Calculated properties

We ran DFT-r2SCAN on ZnHgS2 in Pmn21 (-0.75% biaxial strain in the (001) plane) and found that its strain energy is 0.837 meV atom⁻¹ and its mean in-plane stress (negative in compression) is -0.595 GPa.

We ran DFT-r2SCAN on Au1 Ga5 Te8 in P-42m and found that its theoretical energy gap is 0.5 eV.

When Al3 As5 In3 Sb1 in Cm is calculated with DFT-r2SCAN, the volume per atom is 27 Å³ per atom.

When Al2 Pd1 Ru1 in Fm-3m (on the lattice of Hf2RuPd) is calculated with DFT-r2SCAN, the lowest Γ-point phonon frequency excluding acoustic modes (imaginary reported as negative) is 81.04 cm⁻¹.

When Ni8 Ru1 in I4/mmm is calculated with DFT-PBEsol, the bulk modulus K is 236 GPa.

When P1 Pt3 Y1 in P4mm (-1% biaxial strain in the (001) plane) is calculated with PET-MAD-S 1.6 (machine-learned potential), the strain energy is 2.228 meV atom⁻¹ and the mean in-plane stress (negative in compression) is -2.116 GPa.

We ran DFT-PBEsol on Ba2 La1 O6 Zr1 in C2/m (-2.4% uniaxial strain along [010], other dimensions held) and found that its lowest Γ-point phonon frequency excluding acoustic modes (imaginary reported as negative) is 78.43 cm⁻¹.

We ran HISS on HfNb2VC4 in P4/mmm and found that its theoretical energy gap is 0.0 eV.

In the lab, BN (hexagonal (h-BN), P63/mmc) shows a smallest direct gap of 6.4 eV (film, 300 K, photocurrent spectroscopy). We ran DFT-PBEsol on w-boron nitride in P6_3mc (-0.5% biaxial strain in the (11-20) plane) and found that its theoretical Eg (direct) is 8.225 eV.

When Cs1 Li1 Mn1 Te2 in I-4m2 (+1.6% biaxial strain in the (001) plane, other dimensions held) is calculated with DFT-PBEsol (remark: not the ground state), the magnetic moment is 1.0 Bohr magnetons per atom.

We ran DFT-PBEsol on Hg4 Mg1 S1 Te4 in I-4m2 and found that its lowest Γ-point phonon frequency excluding acoustic modes (imaginary reported as negative) is 14.32 cm⁻¹.

When Hg2SSe in P3m1 is calculated with PET-OMat-S (machine-learned potential), the lowest Γ-point phonon frequency excluding acoustic modes (imaginary reported as negative) is 23.92 cm⁻¹.

When Cr1 Fe1 Ta2 in Fm-3m is calculated with v2-sregTM, the electronic density of states near the Fermi level (within about 0.2 eV) is 0.350 states/eV per atom and the ⟨vF⟩ is 3.848 10⁵ m/s.

When Ag3 Cd2 in Immm (-1.5% uniaxial strain along [001]) is calculated with DFT-PBEsol (remark: without LO-TO splitting), the highest optical phonon frequency at Γ is 150 cm⁻¹.

When Cu2 La3 in Fmmm is calculated with DFT-r2SCAN, the electronic density of states near the Fermi level (within about 0.4 eV) is 1.054 states/eV per atom.

When Lu2 O2 Pt1 in I4/mmm (on the lattice of La2PtO2) is calculated with DFT-r2SCAN, the avg. NN distance rNN is 2.503 Å and the mean distance d_avg of the 4 nearest atoms from the Lu site is 2.251 Å.

When tetragonal barium lead oxide (+2% biaxial strain in the (100) plane) is calculated with DFT-PBEsol, the strain energy is 7.095 meV atom⁻¹ and the mean in-plane stress (negative in compression) is 3.504 GPa.

When Pb2 Rb2 S3 in C2/m is calculated with DFT-r2SCAN, the formation energy from the elements is -0.9 eV per atom.

We ran DFT (LDA) on As2 C2 Nb3 Ta1 in P3m1 and found that its electronic density of states near the Fermi level (within about 0.2 eV) is 0.349 states/eV per atom.

When titanium(IV) oxide(B) in C2/m (+0.75% shear strain between [001] and [010]) is calculated with rigid-ion Morse (force field) (remark: doubtful: it relaxed to a cell whose proportions differ from the given one's by over 8%), the strain energy is 0.193 meV atom⁻¹ and the shear stress is 0.656 GPa.

We ran Stillinger-Weber (force field) on Cd1 S1 Te4 Zn4 in I-4 (remark: without LO-TO splitting) and found that its highest optical phonon frequency at Γ is 408 cm⁻¹.

When Ge2 Pb3 Si1 in Imm2 (on the lattice of Sn3Ge2Si) is calculated with DFT-r2SCAN, the avg. NN distance rNN is 2.492 Å and the mean distance d_avg of the 4 nearest atoms from the Pb site is 2.730 Å.

When Ba1 O6 Sb1 Sc1 Sr1 in Cm is calculated with GAM, the volume per atom is 14 Å³ per atom.

We ran sX-LDA on Br6 Mo1 in R-3 (at 8 GPa) and found that its theoretical energy gap is 0.0 eV.